With GGA-PBEsol, we obtain for CdSiO3 (R32) a lowest optical phonon at the zone centre (negative if imaginary) of 25.58 cm⁻¹, a mean electronic relative permittivity of 4.312, a long-wavelength refractive index (mean over directions) of 2.077 and a birefringence (extraordinary less ordinary index) of -0.116. Experimentally, CdSiO3 (orthorhombic) has a refractive index of 1.739 (at 589 nm, single value listed).
With MACE-MPA-0 (machine-learned potential), we obtain for alpha-W2C (P-3m1) (+1.6% biaxial strain in the (0001) plane) a volume of 12.8 Å³/atom.
With GGA-PBEsol, we obtain for SnO2 (P6222) a volume of 22.6 Å³/atom. When SnO2 (P42/mnm) is measured, the volume is 11.91 Å³/atom (diffraction).
Calculations on ordered Cd$_{0.5}$Zn$_{0.5}$Te (Pmn2$_1$, orthorhombic) (-1% (001) biaxial strain) with HSE06@PBE yield a computed smallest direct gap of 1.620 eV.
Calculations on LaAlO3 (Imma) with r2SCAN meta-GGA yield a density of 6.530 g/cm³, a mean distance to the nearest neighbour of 2.020 Å, a lattice constant a of 5.355 Å, a lattice constant b of 7.565 Å, a lattice constant c of 5.370 Å and a shortest distance from Al to another atom of 1.901 Å. Measurements on LaAlO3 (perovskite, R-3c) find a density of 6.532 g/cm³ (from unit-cell volume).
Calculations on CuO (Fm$\bar{3}$m, cubic) with GGA-PBEsol yield a bulk modulus of 206 GPa.
Calculations on Al$_3$AuLa (I4mm, tetragonal) (pressure: 3 GPa) with MACE-MPA-0 (machine-learned potential) yield a lowest optical phonon at the zone centre (negative if imaginary) of 74.07 cm⁻¹.
Calculations on CsCuI3 (P63/mmc) (on the lattice of CsMnI3) with GGA-PBE yield a mean distance to the nearest neighbour of 3.110 Å and a mean distance from the Cu site to its 6 nearest neighbours of 2.839 Å.
With PET-OMAD-S (machine-learned potential), we obtain for Zr$_2$HfCN$_2$ (P3m1, trigonal) (-3% (11$\bar{2}$0) biaxial strain) an energy relative to the unstrained cell of 34.17 meV/atom and a mean in-plane stress, positive in tension of -16.13 GPa.
Calculations on high quartz (SiO$_2$) ((10$\bar{1}$0)-plane biaxial strain: +1.6%, cell clamped out of plane) with non-SCC DFTB (tight binding) yield an energy relative to the unstrained cell of 6.951 meV/atom and a mean in-plane stress, positive in tension of 5.202 GPa.
Calculations on CsTlF3 (Fm-3m) with GGA-PBE yield a density of 5.677 g/cm³, a mean distance to the nearest neighbour of 2.499 Å, a lattice constant a of 9.735 Å and a mean distance from the F site to its first shell of neighbours of 2.204 Å. Measurements on CsTlF3 (Fm-3m) find a = 9.545 Å (synchrotron powder XRD).
Calculations on ZrHfScLiO$_6$ (I$\bar{4}$, tetragonal) with GGA-PBE yield a density of 5.524 g/cm³, a mean distance to the nearest neighbour of 2.140 Å, a lattice constant a of 5.525 Å, a lattice constant c of 8.225 Å and a mean distance from the Sc site to its 4 nearest neighbours of 2.151 Å.
Calculations on TiTaRuCu (F-43m) (at 4 GPa) with MACE-MPA-0 (machine-learned potential) yield a volume of 14.8 Å³/atom.
With GGA-PBEsol, we obtain for TlCu$_2$Te$_2$ (I4/mmm, tetragonal) a volume of 23.4 Å³/atom.
Calculations on a two-dimensional (2D) nanosheet of ordered WSe$_{1.75}$S$_{0.25}$ with GGA-PBEsol (remark: doubtful) yield an electron affinity of 3.47 eV.
Calculations on Ta (Im$\bar{3}$m, cubic) with MACE-MPA-0 (machine-learned potential) yield a shear modulus (Hill average) of 34.27 GPa, a Young's modulus (Hill average) of 97.33 GPa, an elastic constant C11 of 240.6 GPa, an elastic constant C12 of 184.0 GPa, an elastic constant C44 of 38.95 GPa and a Poisson's ratio (Hill average) of 0.420. Experimentally, Ta (Im-3m) has a shear modulus of 68.6 GPa (bcc), a Young's modulus of 190 GPa, a C11 of 266 GPa (bcc, 298 K), a C12 of 160.98 GPa (bcc, single crystal, 298 K, adiabatic), a C44 of 82.5 GPa (at 25 °C, by ultrasonic pulse superposition, on a single crystal) and a Poisson's ratio of 0.35 (body-centered cubic).
Calculations on WSSe (P-3m1) with optB86b-vdW yield a computed band gap of 0.83 eV. In experiments on WSSe (P3m1), the optical gap is 1.84 eV (film, 1 layer, photoluminescence band centre).
With GGA-PBEsol, we obtain for Pd3Hg (Pm-3m) a density of 13.73 g/cm³, a mean distance to the nearest neighbour of 2.811 Å, a lattice constant a of 3.976 Å and a mean distance from the Pd site to its 12 nearest neighbours of 2.811 Å.
Calculations on a two-dimensional (2D) nanosheet of VGe$_2$As (ε$_{biax}$ = +1% in plane) with MACE-MPA-0 (machine-learned potential) yield an energy relative to the unstrained cell of 1.079 meV/atom and a mean in-plane stress, positive in tension of 0.527 N/m.
Calculations on WP (P$\bar{6}$m2, hexagonal) with PET-OMAD-S (machine-learned potential) yield an energy of formation of -0.49 eV/atom.
With PET-OMAD-S (machine-learned potential), we obtain for NbHf$_2$N$_3$ (Cmcm, orthorhombic) an energy of formation of -1.70 eV/atom.
Calculations on GeSiO4 (Cmmm) (+3% uniaxial strain along [010], other dimensions held) with optB88-vdW yield a lowest optical phonon at the zone centre (negative if imaginary) of 188.7 cm⁻¹.
Calculations on zinc-blende AlP (F-43m) with rSCAN yield a volume of 20.5 Å³/atom.
With MS2, we obtain for Sn$_2$GePb (P3m1, trigonal) (remark: doubtful: it includes the strain energy of another functional's geometry) an energy of formation of 0.18 eV/atom.